Calculated properties

niobium metal was studied in SG4, where its mean atomic volume equals 17.5 Å^3/atom. In experiments on it, the volume is 17.98 Å³/atom (diffraction).

Within PET-OMat-S (machine-learned potential), RbCuC2 [P42/mmc] is found to have a mean atomic volume of 25.7 Å^3/atom. As measured, it has a volume of 25.13 Å³/atom (diffraction).

Within DFT (r2SCAN), TaRu2Cu [Fm-3m] is found to have a mean atomic volume of 14.2 Å^3/atom.

Nb3Co2Cu [P-3m1] was studied in DFT (PBEsol), where its mean atomic volume equals 14.0 Å^3/atom.

VNb2W3 [P4/mmm] was studied in DFT (PBEsol), where its mean atomic volume equals 15.7 Å^3/atom.

SrCaAu2Ga2 [P-3m1] was studied in DFT (r2SCAN), where its mean atomic volume equals 23.2 Å^3/atom.

LaTiNiAs2 [I-4m2] was studied in PET-OMat-S (machine-learned potential), where its mean atomic volume equals 19.6 Å^3/atom.

Within DFT (PBEsol), Ta2V3Cr [R-3m] is found to have a mean atomic volume of 14.3 Å^3/atom.

CdGa4Bi4Te [R3m] was studied in hybrid DFT (HSE06), where its mean atomic volume equals 32.6 Å^3/atom.

Within r2SCAN+D4, MgBi2O6 [P-31m] is found to have a mean atomic volume of 12.8 Å^3/atom.

Within DFT (r2SCAN), Nb5Pd [Cmmm] (ε_biax = +2% in the (010) plane) is found to have a mean atomic volume of 17.8 Å^3/atom.

Within PET-MAD-S 1.6 (machine-learned potential), Sc2GeTe4 [C2/m] is found to have a mean atomic volume of 30.0 Å^3/atom.